Formula & Symmetry & Case & Functional & Remark & Result & lab value \\
\hline
In3BAs3Sb & Pmm2 & - & PET-MAD-S 1.6 (machine-learned potential) & - & bulk modulus 57 GPa & - \\
HgO & P3221 & +0.8% uniaxial strain along [0001] & HSE06+D3 & doubtful: two programs disagree under rVV10 & theoretical bandgap 2.69 eV & unstrained HgO (Pnma): band gap 2.19 eV (powder, photoconductivity) \\
PbCdSn2Se4 & P2/m & - & HISS & - & volume per atom 26.5 Å3/atom & - \\
GaAl2N3 & C222 & - & DSH & - & theoretical Eg (direct) 5.192 eV & GaAl2N3 (alloy, P63mc): band gap 4.87 eV (film, optical transmittance and reflectance) \\
NbNiSi & Imma & - & SevenNet-l3i5 (machine-learned potential) & - & volume per atom 13.4 Å3/atom & - \\
Sr2RuGa & R3m & (0001)-plane biaxial strain: -1.5% & r²SCAN & - & min. optical phonon freq. at Γ (imag. as negative) 70.95 1/cm & - \\
Ag3Ga & Pm-3m & - & PET-OMAD-S (machine-learned potential) & - & Hill shear modulus 22.10 GPa; VRH-averaged elastic modulus E 61.71 GPa; C11 116.8 GPa; C12 90.76 GPa; C44 31.50 GPa; VRH Poisson's ratio 0.397 & - \\
RbSrCO3F & P-6m2 & (10-10)-plane biaxial strain: -1% & MS0 & - & energy relative to the unstrained structure 1.355 meV atom⁻¹; direction-averaged in-plane stress σip (positive for tension) -1.027 GPa & - \\
MgPd3Ni2 & P-3m1 & - & PET-OMat-S (machine-learned potential) & - & heat of formation -0.21 eV/atom & - \\
BaSrS2O8 & R-3 & - & r²SCAN & without LO-TO splitting & maximum zone-center phonon frequency (no LO-TO splitting) 1168 1/cm & - \\
magnesium boron nitride & P4/mmm & uniaxial strain ε = +2% along [001] & GGA-PBEsol & without LO-TO splitting & maximum zone-center phonon frequency (no LO-TO splitting) 1727 1/cm & - \\
NaYOsH6 & F-43m & under 4 GPa & GLLB-SC & - & theoretical bandgap 5.00 eV & - \\
NbWS4 & P2/m & - & r²SCAN+D3(BJ) & - & theoretical bandgap 0.00 eV & - \\
MgHgS2 & C2/m & - & evGW@r²SCAN & - & theoretical bandgap 3.42 eV & - \\
HfMoTe4 & P2 & - & vdW-DF & - & DOS within ~0.4 eV of EF 0.742 states/eV per atom & - \\
Ag2CdGeS2Se2 & Fmm2 & - & PET-OMAD-S (machine-learned potential) & without LO-TO splitting & maximum zone-center phonon frequency (no LO-TO splitting) 337 1/cm & - \\
FrLiCuPo2 & I-4m2 & - & HISS & - & DOS within ~0.4 eV of EF 0.338 states/eV per atom & - \\
MnTa2O6 & C2/m & - & r²SCAN+rVV10 & - & heat of formation -2.87 eV/atom & - \\
nickel germanate & Fd-3m & (001)-plane biaxial strain: +1% & r²SCAN+rVV10 & - & maximum local spin moment 1.676 μB; energy relative to the unstrained structure 1.964 meV atom⁻¹; direction-averaged in-plane stress σip (positive for tension) 3.151 GPa & unstrained Ni2GeO4 (cubic, Fd-3m): ordered moment 2.2 μB (for Ni, 4.2 K) \\
Sc4InGaN2 & P-6m2 & - & GGA-PBEsol & - & bulk modulus 112 GPa & - \\
KNaAu2Se2 & Amm2 & - & GGA-PBEsol & - & reciprocal of the direction-averaged inverse hole effective mass 0.692 m0 & - \\
AcLuO3 & Cm & - & GGA-PBEsol & doubtful: the cell's symmetry or starting geometry may have kept it from a lower structure & calculated density 9.801 g cm⁻³; mean nearest-neighbour distance 2.285 Å; average distance from Ac to its 7 nearest neighbors 2.540 Å; average distance from Lu to its 7 nearest neighbors 2.425 Å & - \\
ceria (CeO2) & Fm-3m & +2% biaxial strain in the (001) plane & LAK & - & theoretical bandgap 1.97 eV & unstrained CeO2 (Fm-3m): band gap 3.2 eV (bulk) \\
Lu2MoO6 & I-42m & - & PET-OMat-S (machine-learned potential) & - & bulk modulus 133 GPa & - \\
Ca4Sn6AlZn & P1 & - & optB86b-vdW & - & theoretical bandgap 0.00 eV & - \\
LiRuF6 & P312 & - & BLYP & doubtful: it includes the strain energy of another functional's geometry & heat of formation -2.20 eV/atom & - \\
CsRb3Se2 & P-4m2 & on the lattice of CsRb3S2 & LDA & - & theoretical bandgap 1.58 eV & - \\
NbVAu2 & P4/mmm & (110)-plane biaxial strain: +1.5% & HSE06 & - & min. optical phonon freq. at Γ (imag. as negative) 65.96 1/cm & - \\
Sn3GeO8 & Immm & - & GAM & doubtful: it includes the strain energy of another functional's geometry & heat of formation -1.46 eV/atom & - \\
Ta3N2 & R-3c & - & HSE06 & - & min. optical phonon freq. at Γ (imag. as negative) 119.0 1/cm & - \\
Ba2InBiO6 & R-3 & - & GGA-PBEsol & - & min. optical phonon freq. at Γ (imag. as negative) 24.58 1/cm & - \\
potassium hydride & R3m & - & WC & - & theoretical Eg (direct) 3.404 eV & - \\